Computed values

PBEsol gives 9R copper a N(E) within ~0.2 eV of EF of 0.302 states/eV per atom, a ⟨vF⟩ of 10.14 10⁵ m/s, a direction-averaged Drude plasma frequency of 8.691 eV, an intraband plasma energy for polarisation parallel to the basal plane of 8.653 eV, a Drude ħω_p (c-axis component) of 8.765 eV and a directionally averaged resistivity–mean free path product of 6.807 10⁻¹⁶ Ω m². Measurements on Cu (Fm-3m) find a plasma energy of 9 eV (approximate, Drude plasma energy), a plasma energy of 9.3 eV (bulk) and a plasma energy of 9.3 eV (bulk, Drude parameter).

LDA predicts that trigonal Al3AsSb2 in P3m1 ((0001) plane strained biaxially by -1.6%) has a volume of 25.7 Å^3/atom.

PBEsol+D3(BJ) gives rhombohedral ordered Mg0.2Cd0.2Hg0.6S in R3m ((10-10) plane strained biaxially by -3%) a volume of 23.6 Å^3/atom.

rSCAN predicts that rhombohedral N2V3 in R-3c has a N(E) within ~0.2 eV of EF of 0.698 states/eV per atom.

non-SCC DFTB (tight binding) gives monoclinic silica (SiO2) in Cc ((010) plane strained biaxially by -0.8%) a strain energy of 0.439 meV atom⁻¹ and a half-trace of the in-plane stress tensor (compression negative) of -0.615 GPa.

PBEsol predicts that trigonal Hg5MgSe4Te2 in P3m1 ((0001) plane strained biaxially by +2%) has a theoretical band gap of 0.00 eV.

r2SCAN predicts that Sc2HfZn in P4/mmm has a frequency of the lowest Γ-point optical mode (negative values denote imaginary frequencies) of 108.9 1/cm.

SCAN+rVV10 gives tetragonal Mo2PtTa in P42/mmc a theoretical band gap of 0.00 eV.

PBEsol predicts that KMoCl6 in R-3 has a formation energy from the elements of -1.17 eV atom⁻¹.

r2SCAN+D3(BJ)-ATM gives tetragonal copper aluminum diselenide (CuAlSe2) in P42/m a formation energy from the elements of -0.60 eV atom⁻¹.

r2SCAN+D3(BJ)-ATM predicts that hexagonal lithium fluoride (LiF) in P63/mmc (remark: without LO-TO splitting) has a top zone-centre optical mode of 465 1/cm. In the lab, LiF (Fm-3m) shows a highest zone-centre phonon of 305.2 cm⁻¹.

PBEsol gives HfPt2B2 in I4/mmm (remark: doubtful: the cell is unstable against strain in DFT) an elastic stiffness constant C11 of 139.3 GPa, an elastic stiffness constant C12 of 509.4 GPa, an elastic stiffness constant C13 of 165.3 GPa, an elastic stiffness constant C33 of 496.1 GPa and an elastic stiffness constant C44 of 124.3 GPa.

r2SCAN gives hexagonal RbSe2Ta in P-6m2 a volume of 23.8 Å^3/atom.

PBEsol gives TiTaMoAl in Pmmm (remark: doubtful: it relaxed to a cell whose proportions differ from the given one's by over 8%) a N(E) within ~0.2 eV of EF of 0.851 states/eV per atom, a ⟨vF⟩ of 3.308 10⁵ m/s, a G_Hill of 62.53 GPa, an aggregate Young's modulus Y (VRH) of 168.0 GPa, a direction-averaged Drude plasma frequency of 4.421 eV and a directionally averaged resistivity–mean free path product of 10.06 10⁻¹⁶ Ω m².

OFR2 predicts that cubic CoGaTi2 in F-43m has a formation energy from the elements of -0.31 eV atom⁻¹.

r2SCAN predicts that trigonal Ca2S3Sc in P-3m1 (remark: without LO-TO splitting) has a top zone-centre optical mode of 321 1/cm.

r2SCAN predicts that orthorhombic ordered Ga0.5Al0.5N in Pmmn (strained +3% in shear between [010] and [001]) has a frequency of the lowest Γ-point optical mode (negative values denote imaginary frequencies) of 168.4 1/cm, a mean κ_lat (T = 300 K) of 17.86 W/(m K) and a directionally averaged lattice thermal conductivity at 300 K without isotope scattering of 17.97 W/(m K).

HSE06+D3(BJ) gives trigonal S2Se4Ti3 in P3m1 ((0001) plane strained biaxially by -0.5%) a volume of 19.3 Å^3/atom.

r2SCAN gives tetragonal InNaO4Sn in I-4 a volume of 18.1 Å^3/atom.

SOGGA11-X gives cubic cadmium sulfide in F-43m (uniaxial strain ∥ [110]: -1%) a theoretical band gap of 3.86 eV. When unstrained CdS (cubic, F-43m) is measured, the band gap is 2.5 eV (direct).

PBEsol gives orthorhombic O8SiSn2Zr in Cmm2 a polycrystalline shear wave velocity of 4.206 km/s and a Debye temperature ΘD from the average sound velocity of 624.6 K.

PBEsol gives tetragonal ordered Ta0.5Nb0.5Au in P4/mmm (fixed TaNbPd2 cell) a ρλ product along [001] of 11.88 10⁻¹⁶ Ω m².

MACE-MPA-0 (machine-learned potential) predicts that NbNi3Al4 in Pm (remark: without LO-TO splitting) has a top zone-centre optical mode of 383 1/cm.

PBEsol gives tetragonal Au2Ti in I4/mmm a N(E) within ~0.2 eV of EF of 0.617 states/eV per atom, a ⟨vF⟩ of 2.037 10⁵ m/s, a spin polarisation near the Fermi level of 30.50 % and a maximum site-projected spin moment of 0.240 μ_B.